Computed values

At the r2SCAN+U level, Fe2 O5 Si1 (I4<sub>1</sub>/amd) shows a maximum local moment m<sub>max</sub> of 4.02 μ_B, a saturation magnetization of 0.00 T and a ferromagnetic stabilization energy relative to the lowest competing magnetic order of -79.3 meV per magnetic atom.
At the r2SCAN+rVV10 level, Bi1 I1 La2 Te1 (R3m) shows a net spin moment of 0.0 μ_B/atom.
According to r²SCAN, Pa2Rh6B (P4/mmm) has a calculated bandgap energy of 0.0 eV.
At the G0W0 with the Bethe-Salpeter equation (from r2SCAN) level, Rb3Ca2Br7 (I4/mmm) shows a G0W0-BSE energy of the first direct exciton of 6.42 eV and a calculated exciton binding energy included in the optical gap of 0.83 eV.
At the r²SCAN level, Be2 Co1 Ni1 (P4/mmm) shows an average volume per atom of 9 A^3/atom.
According to r²SCAN, Al1 V1 (Cmmm) has a calculated bandgap energy of 0.0 eV.
According to PBE, B1 Cu1 S2 (I-42d) has a calculated bandgap energy of 1.7 eV. Measurements on B1 Cu1 S2 (I-42d) find an optical gap of 3.61 eV (at an unstated temperature, by diffuse reflectance, on a powder).
At the r²SCAN level, Pt1 Sn1 Sr1 (Pnma) shows a volumetric mass density of 9.11 g cm⁻³, a cohesive energy per atom of 4.51 eV per atom and a total density of states (TDOS) at E<sub>F</sub> of 0.39 per eV per atom.
According to r²SCAN, Mg2 Pt3 Ti1 (P4/mmm) has a shear elastic modulus of 69.4 GPa and an E-modulus of 180 GPa.
According to HSE06, F4 Fe1 Li1 (Pbcn) has a calculated bandgap energy of 5.3 eV.
According to r2SCAN+rVV10, Ca3 Mg3 N4 (Pm) has an average volume per atom of 14 A^3/atom.
At the r²SCAN level, Ca1 Nb2 O4 (Pmc2<sub>1</sub>) shows a K<sub>0</sub> of 160 GPa.